Computed values

According to HSE06, tetragonal La2Mn2ThP2O4 [I4/mmm] has a volume of 17.4 Å³ per atom.
According to r²SCAN, tetragonal Sc2IrPt4AlB2 [P4/mbm] has a volume of 13.9 Å³ per atom.
At the r²SCAN level, hexagonal Zn3ScN3 [P63/mcm] shows a volume of 12.8 Å³ per atom.
According to r2SCAN+U, monoclinic RbVP2O7 [P21/c] has a volume of 13.7 Å³ per atom. Experimentally, RbVP2O7 (P21/c) has a volume of 13.61 Å³/atom (diffraction).
At the r²SCAN level, CuSc3O6 [R3] shows a volume of 11.1 Å³ per atom.
According to r²SCAN, orthorhombic TiTaN3 [Ibca] has a volume of 11.1 Å³ per atom.
According to r2SCAN+U, AlVO2(BO3) [P21/c] has a volume of 10.8 Å³ per atom.
At the r2SCAN+rVV10 level, YBiCo2Se5 [P21/m] shows a volume of 25.4 Å³ per atom.
At the r²SCAN level, monoclinic Co7Ge [C2/m] shows a volume of 11.2 Å³ per atom.
At the r2SCAN+rVV10 level, trigonal ScIn3Se6 [P3m1] shows a volume of 27.3 Å³ per atom.
At the r²SCAN level, tetragonal Ta2FeB2 [P4/mbm] shows a volume of 11.3 Å³ per atom.
According to r2SCAN+rVV10, WMoO5 [P-1] has a volume of 11.4 Å³ per atom.